First-principles data

Crystal	Symmetry	experimental value	Theory	Remark	θD^el [K]
L10 TiGa	-	-	DFT-PBEsol	-	460.0
Cu2ScGaO4	P-3m1	-	AM05+U	-	438.0
B1 sodium bromide	-	Debye temperature = 225 K (cubic, single crystal)	DFT-PBE	-	207.6
L11 CoPt	-	-	MACE-MPA-0 (machine-learned potential)	-	366.3
Sn7Ge3Si6	Pm	-	PET-MAD-S 1.6 (machine-learned potential)	-	277.7
rock-salt PbTe	Fm-3m	Debye temperature = 176.9 K (from elastic constants, ultrasonic pulse echo)	DFT-PBEsol	-	185.6
In8P3As5	Amm2	-	GFN1-xTB (tight binding)	-	203.4
KH2PO3Te	Cm	-	DFT-PBEsol	-	267.4
InBAlAs3	Cm	-	PET-OMat-S (machine-learned potential)	-	349.1
SnCdSeTe	R3m	-	DFT (LDA)	-	205.2
CaTiO2S	P3m1	-	DFT-PBE	-	482.2
wurtzite indium(III) phosphide	P6_3mc	InP (zincblende, F-43m): Debye temperature = 321 K (0 K)	DFT (LDA)	-	298.2
PbGe2C3	P3m1	-	DFT-PBE	-	495.6
CdAl2	P-3m1	-	DFT (LDA)	-	221.9
Sr2ScTaO6	Amm2	-	DFT-PBEsol	-	492.5
NbAs2	I4/mmm	-	DFT-r2SCAN	-	440.6
SnSiO4	Cmmm	-	DFT (LDA)	-	734.6
NbRh	P4/mmm	-	DFT-r2SCAN	-	376.3
NbWAl6	Cmmm	-	DFT-r2SCAN	-	551.9
PtAu	R-3m	-	DFT-r2SCAN	-	204.2
open-framework Si (Si24)	Cmcm	Si (diamond type, Fd-3m): Debye temperature = 625 K	r2SCAN+rVV10	doubtful	579.2
GaAl3AsSb3	Cm	-	PET-MAD-S 1.6 (machine-learned potential)	-	285.1
Ta2VO6	P-42_1m	-	PET-OMat-S (machine-learned potential)	-	483.4
GaAlSb2	P-4m2	-	DFT-PBE	-	264.2
MnCo	Pm-3m	-	DFT (LDA)	-	545.2
SrAgSeCl	P4/nmm	-	DFT-PBE	-	198.0
In3AlAs4	Pmm2	-	DFT-PBEsol	-	263.5
ScInAl2N4	P2/m	-	DFT-PBEsol	-	784.2
TiNbC2	P4/mmm	-	DFT-PBE	-	852.4
TaNbP2	P-6m2	-	DFT-PBE	-	487.2
InGaAl2Sb4	P-4m2	-	DFT-r2SCAN	-	258.3
RbNbN2	R-3m	-	DFT-PBE	-	504.6